Computed values

(10-10) Pt2ZrAl surface (P63/mmc, hexagonal), terminated by a half-occupied layer of Al, with Pt2Zr beneath by r2SCAN => work function 4.01 eV
marcasite-type FeP2, Fe vacancy (V_Fe) by r2SCAN with HSE06 band edges (remark: further charges may be stable) => transition level above valence band (+2/+1) 0.50 eV, transition level below conduction band (+2/+1) 1.07 eV, transition level above valence band (+1/0) 0.67 eV, transition level below conduction band (+1/0) 0.90 eV
(001) CuSn2Sb3 surface (Cc, monoclinic), Cu-terminated, with 2 Sn beneath by r2SCAN+rVV10 => work function 4.77 eV
BiTaO4 (Pnna, orthorhombic), O interstitial (O_i) by HSE06 => transition level above valence band (+2/+1) 0.65 eV, transition level below conduction band (+2/+1) 3.81 eV, transition level above valence band (+1/0) 1.19 eV, transition level below conduction band (+1/0) 3.26 eV, transition level above valence band (0/-2) 2.28 eV, transition level below conduction band (0/-2) 2.17 eV
Rh8Zn5B4 (Cmmm), (130) surface, ending in B over B and Rh by r2SCAN => work function 5.09 eV
CaAl2SiO6 (Cc, monoclinic), O vacancy (V_O), Wyckoff site 4a, x = 0.37, y = 0.22, z = 0.08 by r2SCAN with HSE06 band edges (remark: further charges may be stable) => zero phonon line (hole capture at charge +1) 3.85 eV, relaxation energy (hole capture at charge +1) 2.36 eV, mean phonon energy (hole capture at charge +1) 48 meV, lower bound on the Huang Rhys factor (hole capture at charge +1) 48.9, classical barrier to nonradiative capture (hole capture at charge +1) 0.24 eV, emission peak if radiative (hole capture at charge +1) 1.50 eV
(01-18) Sb2TeSe2 surface (R-3m, rhombohedral), Se-terminated, with Sb beneath by r2SCAN+rVV10 => surface energy 0.27 J/m²
(110) YMoN3 surface (C2/c, monoclinic), terminated by a half-occupied layer of N, with Y beneath by r2SCAN => outer atoms move out from slab middle (N) -0.11 Å
chalcopyrite CuBSe2 by r2SCAN => energy above hull 42 meV/atom, cohesive energy 3.97 eV/atom, density 5.71 g/cm³
(001) Be2Sn2AsP3 surface (C2, monoclinic), terminated by a half-occupied layer of As, with Sn beneath by r2SCAN => empty surface states below conduction bottom 0.36 eV, tensile surface stress averaged over directions 1.9 N/m
(100) SrIr4B4 surface (P42/n, tetragonal), Sr-terminated, with Ir beneath by r2SCAN => work function 2.25 eV
4H-SiC, defect pair of F incorporated on the C sublattice and a Si antisite on the C site (F_C–Si_C) by r2SCAN => lowest energy found relative to the nearest pair (charge +3, 4.35 Å apart) 0.35 eV, lowest energy found relative to the nearest pair (charge +3, 4.36 Å apart) 0.26 eV
(001) Ba2V2Te2O11 surface (P21/m, monoclinic), O-terminated, with V, 2 O, O, BaO and 2 Te beneath by r2SCAN => filled surface states above valence top 0.20 eV, tensile surface stress averaged over directions 0.3 N/m
(0001) MoTe2 surface (P63mc, hexagonal), Te-terminated, with Mo, Te and Te beneath, from the bulk band edges by r2SCAN+rVV10 => electron affinity 4.13 eV [lab value: MoTe2 (P63/mmc): electron affinity = 4.14 eV (film, 5.6 nm, UPS valence edge combined with the Tauc gap)]
(011) CaSn2F6 surface (P-1, triclinic), SnF-terminated, with F, F and CaF beneath by r2SCAN+rVV10 => surface energy 0.36 J/m²
Tm2Ti2O7 (Fd-3m), interstitial H, in the growth that favours it most by r2SCAN with HSE06 band edges (remark: further charges may be stable) => formation energy with Fermi level at valence band top (charge +1) -1.78 eV, formation energy with Fermi level at valence band top (charge 0) 1.95 eV, formation energy with Fermi level at valence band top (charge -1) 4.81 eV
PbAs2O6 (P-31m, trigonal), Mo incorporated on the As sublattice (Mo_As) by r2SCAN with HSE06 band edges => zero phonon line (electron capture at charge +1) 2.20 eV, relaxation energy (electron capture at charge +1) 0.77 eV, mean phonon energy (electron capture at charge +1) 66 meV, lower bound on the Huang Rhys factor (electron capture at charge +1) 11.6, classical barrier to nonradiative capture (electron capture at charge +1) 0.67 eV, emission peak if radiative (electron capture at charge +1) 1.44 eV
CuNi2Te3 (P21/m) by r2SCAN+rVV10 => exfoliation energy 24.7 meV/Å², exfoliation energy 78 meV/atom, layer states at Fermi level 0.24 per eV per atom, layer work function 4.68 eV, layer thickness between outermost nuclei 3.89 Å
CaO2 (C2/c, monoclinic), N incorporated on the O sublattice (N_O), assuming phase equilibrium with the bulk decomposition products by r2SCAN with HSE06 band edges => formation energy with Fermi level in mid gap 4.73 eV
TaWO5 (C2/c), (11-2) surface, ending in O over O, O and Ta2W2O4, from the bulk band edges by HSE06 => ionization potential 6.61 eV
Sr2SiS4 (P21/m) by r2SCAN => nearest neighbours (Si–S) 2.12 Å, nearest neighbours (Sr–S) 2.95 Å
cubic diamond (C), defect pair of a substitutional P dopant and a C interstitial (P_C–C_i) by r2SCAN => binding energy (positive if they attract) (P_C(+1) + C_i(+1) → P_C–C_i(+2)) 0.01 eV
cubic spinel Ge3N4, P incorporated on the N sublattice (P_N), assuming phase equilibrium with the bulk decomposition products by r2SCAN with HSE06 band edges (remark: further charges may be stable) => formation energy with Fermi level in mid gap 5.00 eV
Mn2Se3S (P-3m1, trigonal) by r2SCAN+rVV10 => exfoliation energy 20.2 meV/Å², exfoliation energy 72 meV/atom, layer ionisation energy 5.32 eV, layer electron affinity 5.22 eV